{"formula": "BaCa₂MgO", "sg": "No. 123", "case": "lattice fixed to that of BaSr₂MgO", "xc": "PBEsol", "remark": "without LO-TO splitting", "highest Γ-point phonon frequency [cm⁻¹]": 213}
{"formula": "AgPdH₃", "sg": "No. 194", "xc": "r2SCAN", "remark": "without LO-TO splitting", "highest Γ-point phonon frequency [cm⁻¹]": 1440}
{"formula": "InAl4P5", "sg": "R3m", "xc": "GFN1-xTB (tight binding)", "remark": "without LO-TO splitting", "highest Γ-point phonon frequency [cm⁻¹]": 409}
{"formula": "Co₂N (dicobalt nitride)", "sg": "No. 58", "xc": "rev-vdW-DF2", "remark": "without LO-TO splitting", "highest Γ-point phonon frequency [cm⁻¹]": 626}
{"formula": "LaNbO4", "sg": "I41/a", "xc": "r2SCAN", "remark": "without LO-TO splitting", "highest Γ-point phonon frequency [cm⁻¹]": 807, "experimental value": "LaNbO4 (monoclinic fergusonite, C2/c): highest zone-centre phonon 803.4 cm⁻¹ (powder, 300 K, Raman spectroscopy)"}
{"formula": "Sc₂IrNi₃", "sg": "No. 166", "xc": "PBEsol", "remark": "without LO-TO splitting", "highest Γ-point phonon frequency [cm⁻¹]": 337}
{"formula": "HfAuPtZn", "sg": "No. 216", "xc": "PBEsol", "remark": "without LO-TO splitting", "highest Γ-point phonon frequency [cm⁻¹]": 141}
{"formula": "Cd₃Zn₂Se₂Te₃", "sg": "No. 160", "xc": "MACE-MPA-0+D3(BJ) (machine-learned potential)", "remark": "without LO-TO splitting", "highest Γ-point phonon frequency [cm⁻¹]": 210}
{"formula": "Ge₃SeTe₂", "sg": "No. 156", "case": "biaxial ε∥ = +1.2%, (0001) plane", "xc": "HSE06", "remark": "without LO-TO splitting", "highest Γ-point phonon frequency [cm⁻¹]": 190}
{"formula": "MgYPdAg", "sg": "No. 216", "xc": "PBEsol", "remark": "without LO-TO splitting", "highest Γ-point phonon frequency [cm⁻¹]": 222}
{"formula": "ZrRh₂Cu", "sg": "No. 225", "xc": "PBEsol", "remark": "without LO-TO splitting", "highest Γ-point phonon frequency [cm⁻¹]": 185}
{"formula": "Ti2CSi", "sg": "P63/mmc", "xc": "PET-OMAD-S (machine-learned potential)", "remark": "without LO-TO splitting", "highest Γ-point phonon frequency [cm⁻¹]": 649}
{"formula": "beta-Cu2HgI4", "sg": "I-42m", "xc": "GFN1-xTB (tight binding)", "remark": "without LO-TO splitting", "highest Γ-point phonon frequency [cm⁻¹]": 181}
{"formula": "Pb₃CdTe₄", "sg": "No. 47", "case": "biaxial ε∥ = -1%, (001) plane", "xc": "r2SCAN", "remark": "without LO-TO splitting", "highest Γ-point phonon frequency [cm⁻¹]": 115}
{"formula": "TaRhCo₄", "sg": "No. 216", "xc": "MACE-MPA-0 (machine-learned potential)", "remark": "without LO-TO splitting", "highest Γ-point phonon frequency [cm⁻¹]": 301}
{"formula": "KSmSe₂", "sg": "No. 166", "xc": "PBEsol", "remark": "without LO-TO splitting", "highest Γ-point phonon frequency [cm⁻¹]": 160}
{"formula": "La₂PtAgZn₄", "sg": "No. 38", "xc": "SevenNet-l3i5 (machine-learned potential)", "remark": "without LO-TO splitting", "highest Γ-point phonon frequency [cm⁻¹]": 179}
{"formula": "δ-Al₃Ni₂", "case": "under +1.5% shear between [0001] and [112̄0]", "xc": "PBEsol", "remark": "without LO-TO splitting", "highest Γ-point phonon frequency [cm⁻¹]": 385}
{"formula": "Cu₂VS₄", "sg": "No. 111", "xc": "HSE06+D3(BJ)", "remark": "without LO-TO splitting", "highest Γ-point phonon frequency [cm⁻¹]": 486}
{"formula": "InAl3Ga3P4Sb3", "sg": "Cm", "case": "+1.5% biaxial strain in the (001) plane", "xc": "r2SCAN", "remark": "without LO-TO splitting", "highest Γ-point phonon frequency [cm⁻¹]": 411}
{"formula": "1T-hafnium diselenide", "sg": "No. 164", "case": "ε_[0001] = -1%, uniaxial", "xc": "r²SCAN+D3(BJ)", "remark": "without LO-TO splitting", "highest Γ-point phonon frequency [cm⁻¹]": 223}
{"formula": "Fe₅SiAs", "sg": "No. 123", "case": "(001) biaxial strain, ε∥ = -3%, ε⊥ = 0", "xc": "PBEsol", "remark": "without LO-TO splitting", "highest Γ-point phonon frequency [cm⁻¹]": 381}
{"formula": "In₄P₃As", "sg": "No. 166", "xc": "MACE-MPA-0 (machine-learned potential)", "remark": "without LO-TO splitting", "highest Γ-point phonon frequency [cm⁻¹]": 231}
{"formula": "Mg₂ScPb", "sg": "No. 123", "xc": "PBEsol", "remark": "without LO-TO splitting", "highest Γ-point phonon frequency [cm⁻¹]": 254}